HSE gives a Sb_{S} center (6-fold site) in SnPbS2 (R3m, #160) (sublattice concentration 1/14) a calculated widest gap near the Fermi level of 0.412 eV and a calculated gap between filled and empty levels of 0.000 eV. When undoped SnPbS2 (Pnma) is measured, the optical gap is 1.05 eV.
HSE12s predicts that a Mn_{Sc} center (site 2 of 3) in ordered Sc0.75In0.25N (Pmmn, #59) (sublattice concentration 1/12) has a calculated widest gap near the Fermi level of 1.353 eV, a calculated gap between filled and empty levels of 1.353 eV, a net spin moment of the cell of 4 μB and a largest spin moment on one atom of 3.865 μB.
B3LYP predicts that a Pb_{Ba} center in V2Ba2O7 (C2/m, #12) (sublattice concentration 1/6) has a calculated widest gap near the Fermi level of 4.500 eV and a calculated gap between filled and empty levels of 4.500 eV. Measurements on undoped V2Ba2O7 (P-1) find a band gap of 3.09 eV (powder, UV-visible absorption edge).
MN12-SX predicts that a Br_{Cl} center (site 2 of 3) in La2H2Cl3I (P3m1, #156) (sublattice concentration 1/12) has a calculated widest gap near the Fermi level of 4.437 eV and a calculated gap between filled and empty levels of 4.437 eV.
HSE predicts that a V_{Rb}⁰ center in NbRb3SeTe3 (R3m, #160) (32-atom supercell) has a calculated widest gap near the Fermi level of 1.884 eV and a calculated gap between filled and empty levels of 0.000 eV.
mBEEF gives Pt substituting for Cu in stannite Cu2HgGeS4 (I-42m) (10% Pt) a calculated widest gap near the Fermi level of 0.258 eV and a calculated gap between filled and empty levels of 0.000 eV. When undoped Cu2HgGeS4 (high-temperature orthorhombic, Pmn21) is measured, the band gap is 1.6 eV.
DFT-LDA predicts that Al substituting for W in 2H-WS2 (P63/mmc) (25% Al) (remark: doubtful) has a calculated widest gap near the Fermi level of 0.333 eV. Experiment gives undoped WS2 (P63/mmc) a band gap of 1.4 eV (bulk, indirect).
r2SCAN+D3(BJ)-ATM predicts that a V_{Sr}⁰ center (next to 4 H and 5 O) in AlSr2O3H (I4mm, #107) (35-atom supercell) has a calculated widest gap near the Fermi level of 4.328 eV and a calculated gap between filled and empty levels of 0.000 eV.
HSE gives Ru substituting for Cu in chalcostibite CuSbS2 (Pnma) (1 in 8) a calculated widest gap near the Fermi level of 0.458 eV, a calculated gap between filled and empty levels of 0.458 eV, a net spin moment of the cell of 1 μB and a largest spin moment on one atom of 0.644 μB. Experiment gives CuSbS2 (Pnma) an optical gap of 1.5 eV (surface oxidised to antimony oxide, optical measurements).
GW (G₀W₀@r2SCAN) gives a Sb_{In}⁰ center in Al3InP2Sb2 (P3m1, #156) (32-atom supercell) a calculated widest gap near the Fermi level of 0.466 eV and a calculated gap between filled and empty levels of 0.466 eV.
GGA-PBEsol gives a neutral Ag vacancy in YAgSeTe (Cmm2) (32-atom cell) a calculated widest gap near the Fermi level of 0.803 eV and a calculated gap between filled and empty levels of 0.000 eV.
DD-RSH-CAM predicts that Rb3OI (P63/mmc) has a calculated widest gap near the Fermi level of 3.808 eV and a calculated gap between filled and empty levels of 3.808 eV.
B3PW91 gives a Ge_{Bi} center in BiLaO2Te (I4mm, #107) (sublattice concentration 1/5) a calculated widest gap near the Fermi level of 1.746 eV and a calculated gap between filled and empty levels of 0.000 eV.
r²SCAN gives a Mn_{Cd} center in Cd2GeAs4 (Pnma, #62) (sublattice concentration 1/8) a calculated widest gap near the Fermi level of 0.254 eV and a calculated gap between filled and empty levels of 0.254 eV.
HSE06+D3(BJ) predicts that an I_{Pb}⁰ center in PbLa2I2 (R-3m, #166) (35-atom supercell) has a calculated widest gap near the Fermi level of 0.594 eV and a calculated gap between filled and empty levels of 0.000 eV.
HSE gives P substituting for Ga in hexagonal InGaO3 (P63/mmc) (16.7% P) a calculated widest gap near the Fermi level of 2.485 eV and a calculated gap between filled and empty levels of 0.000 eV. Experimentally, undoped InGaO3 (β-Ga2O3 type, C2/m) has a band gap of 3.3 eV (approximate).